Calculated properties

We ran PET-OMat-S (machine-learned potential) on Ruddlesden-Popper barium orthoplumbate (space group I4/mmm, No. 139) (P = 15 GPa) (remark: without LO-TO splitting) and found that its highest optical phonon frequency at Γ is 694 cm-1.

When a two-dimensional crystal of MoTeSe is calculated with PET-OMat-S (machine-learned potential), the average in-plane Young's modulus Y2D is 66.11 N/m.

We ran PBEsol on CuCoNi2Al4 (space group Pmmm) (-2% uniaxial strain along [010]) and found that its a-axis length is 2.882 angstrom, its lattice parameter b is 5.629 angstrom, its c-axis length is 5.836 angstrom, its mass density is 6.100 g/cm³, its average nearest-neighbor distance is 2.471 angstrom and its shortest Cu–X distance (X in the first shell) is 2.520 angstrom.

When SiGe2C (space group P-6m2, No. 187) is calculated with r2SCAN, the N(E) within ~0.2 eV of EF is 0.257 states/eV per atom.

In experiments on LaTe (Fm-3m), the volume is 33.22 Å³/atom (diffraction). When rock-salt LaTe (space group Fm-3m) is calculated with PBE, the average volume per atom is 34.1 A^3/atom.

We ran LDA on SrCaSn2O6 (space group I-42m, No. 121) and found that its a-axis length is 5.541 angstrom, its c-axis length is 8.118 angstrom, its mass density is 6.145 g/cm³ and its average nearest-neighbor distance is 2.121 angstrom.

We ran PBEsol on Sn2PbSi5 (space group Cmm2, No. 35) and found that its N(E) within ~0.2 eV of EF is 0.094 states/eV per atom.

We ran PBEsol on a two-dimensional crystal of ZnPbCl6 (remark: without LO-TO splitting) and found that its highest optical phonon frequency at Γ is 277 cm-1.

We ran PBE on Ga2CS (space group R3m, No. 160) (remark: doubtful) and found that its static dielectric constant κ is 13.1.

We ran PBEsol on Zn2SbBr (space group P3m1, No. 156) and found that its a-axis length is 4.363 angstrom, its c-axis length is 6.793 angstrom, its mass density is 4.928 g/cm³ and its average nearest-neighbor distance is 2.583 angstrom.

When a two-dimensional crystal of zinc gallate is calculated with PET-MAD-S 1.6+D3(BJ) (machine-learned potential), the average in-plane Young's modulus Y2D is 192.9 N/m.

We ran HSE06@PBE on potassium hexabromoselenate (space group Fm-3m, No. 225) (+2% [110] uniaxial strain) and found that its computed minimum direct band gap is 2.823 eV.

We ran rev-vdW-DF2 on PbSi3C3Sn (space group P3m1) (+1.6% biaxial strain in the (0001) plane, other dimensions held) and found that its ΔE vs. the undeformed cell is 8.877 meV/atom and its mean in-plane stress (negative in compression) is 5.709 GPa.

When MnVCS (space group P3m1, No. 156) (under biaxial strain of -1.2% in the (0001) plane) is calculated with PET-OMat-S (machine-learned potential), the average volume per atom is 11.1 A^3/atom.

When hcp nickel (space group P63/mmc, No. 194) (+1.6% [1-100] uniaxial strain) is calculated with r2SCAN (remark: without LO-TO splitting), the highest optical phonon frequency at Γ is 290 cm-1.

We ran vdW-DF on ScPb2NbO6 (space group Amm2, No. 38) (remark: doubtful: it includes the strain energy of another functional's geometry) and found that its formation enthalpy is -2.50 eV/atom.

We ran LDA on ZnSiN2 (space group P3m1) (-1% uniaxial strain along [0001]) and found that its mh* (harmonic average over directions) is 0.749 mₑ, its ΔE vs. the undeformed cell is 1.290 meV/atom and its tension-positive uniaxial stress is -4.107 GPa.

We ran PBEsol on In4AlBN6 (space group P3m1, No. 156) (P = 12 GPa) and found that its ΔV/V0 is -6.701 %.

When VNbO4 (space group Cmmm, No. 65) (under biaxial strain of +1% in the (010) plane) is calculated with PBE+rVV10L, the net magnetization is 0.31 μB/atom.

We ran PBEsol on ZnSiO3 (space group Cm) (+2% biaxial strain in the (001) plane) (remark: doubtful) and found that its mh* (harmonic average over directions) is 1.436 mₑ.

We ran EAM (force field) on CoPd (space group P-6m2) (+0.75% uniaxial strain along [0001]) and found that its average volume per atom is 13.2 A^3/atom.

When InOH (space group Fddd, No. 70) is calculated with r²SCAN+D3(BJ)-ATM, the formation enthalpy is -0.89 eV/atom.

We ran PBEsol on In2Ga3P2As3 (space group Cm, No. 8) and found that its formation enthalpy is -0.27 eV/atom.

When strontium aluminum niobate (space group P4/mmm, No. 123) is calculated with PW91, the computed band gap is 0.49 eV.